Calculated properties

## cubic intermetallic Nd3Co3Bi4 (space group I-43d)
GGA-PBE results
volume: 24.2 Å³/atom

## Ga2PSb (space group P3m1)
revTPSS results
volume: 24.4 Å³/atom

## tetragonal Pb2STe (space group P4/mmm)
SCAN results
volume: 30.6 Å³/atom

## TeO2 (space group P43212)
GGA-PBEsol results
volume: 14.4 Å³/atom
experimental value: volume = 14.70 Å³/atom (diffraction)

## rhombohedral BaSrZr2O6 (barium strontium zirconium oxide) (space group R3m)
GGA-PBE results
volume: 14.8 Å³/atom

## orthorhombic cesium lead bromide (space group Pnma)
DFT-LDA results
remark: doubtful: it relaxed to a cell whose proportions differ from the given one's by over 8%
volume: 36.1 Å³/atom
experimental value: volume = 39.66 Å³/atom (293 K, diffraction)

## hexagonal Sc6FeTe2 (scandium iron telluride) (space group P-62m)
GGA-PBEsol results
volume: 20.9 Å³/atom

## CaMgSi (space group Pnma), +2.4% uniaxial strain along [001]
PET-OMat-S+D3(BJ) (machine-learned potential) results
volume: 22.1 Å³/atom
experimental value: unstrained CaMgSi (Pnma): volume = 22.93 Å³/atom (296 K, diffraction)

## rock-salt GeSe (space group Fm-3m)
PET-OMat-S (machine-learned potential) results
volume: 22.8 Å³/atom
experimental value: GeSe (Pnma): volume = 22.57 Å³/atom (diffraction)

## alpha-quartz SiO2 (space group P3221), at 8 GPa
non-SCC DFTB (tight binding) results
volume: 10.4 Å³/atom
experimental value: SiO2 (P3221) at ambient pressure: volume = 12.54 Å³/atom (diffraction)

## SnTiC2 (space group R-3m), -1.2% biaxial strain in the (0001) plane
revPBE results
volume: 11.9 Å³/atom

## monoclinic Ni3Sb2PBr (space group C2), [100] axis strained uniaxially by +1.5%
GGA-PBEsol results
volume: 17.2 Å³/atom

## cuprite cuprous oxide
BLYP results
volume: 13.9 Å³/atom
experimental value: volume = 12.96 Å³/atom (diffraction)

## orthorhombic IrPdSi2 (iridium palladium silicide) (space group Pmn2_1), under biaxial strain of -3% in the (001) plane
r²SCAN results
volume: 14.0 Å³/atom

## 3C-silicon carbide, at a pressure of 7.5 GPa
DFT-LDA results
volume: 9.8 Å³/atom
experimental value: SiC (F-43m) at ambient pressure: volume = 10.35 Å³/atom (diffraction)

## β-titanium
GGA-PBE results
volume: 17.3 Å³/atom
experimental value: volume = 17.68 Å³/atom (298 K, diffraction)